DFT results

[PBEsol] Hf2WC3 (P-3m1): volume = 11.4 Å³/atom
[HSE06] AgAlS2 (R-3m), -3.6% uniaxial strain along [1-100]: volume = 19.3 Å³/atom; vs experiment: unstrained AgAlS2 (P3m1): volume 18.14 Å³/atom (diffraction)
[AM05] FeO6Pb2W (Fm-3m): volume = 12.6 Å³/atom
[LDA] NbW3 (Pm-3n): volume = 16.2 Å³/atom
[r2SCAN] Cd2O3Zn (Cc): volume = 14.6 Å³/atom
[PBEsol] AuGePSe (R3m): volume = 22.6 Å³/atom
[r²SCAN+D3(BJ)] AsBiSe (C2/m): volume = 27.5 Å³/atom
[MACE-MPA-0 (machine-learned potential)] MgAg2SnTe4 (I-4), +1.2% uniaxial strain along [100]: volume = 34.7 Å³/atom
[r2SCAN] F6Tl2Zr (P-3m1), +2% (0001) biaxial strain: volume = 17.7 Å³/atom
[r2SCAN] K4Cu4SeS3 (Imm2): volume = 22.1 Å³/atom
[HISS] Ca2LaNiSr (P4/mmm): volume = 37.4 Å³/atom
[r2SCAN] AlGa2Sb3 (I-4m2): volume = 29.1 Å³/atom
[LDA] LiTe (P-1): volume = 25.8 Å³/atom
[r2SCAN] C2GeInTi4 (P-6m2): volume = 14.2 Å³/atom
[EAM (force field)] L21 AlCo2Ta, -1.5% (001) biaxial strain: volume = 13.8 Å³/atom
[HSE06] Hg3PbS4 (P-43m): volume = 28.2 Å³/atom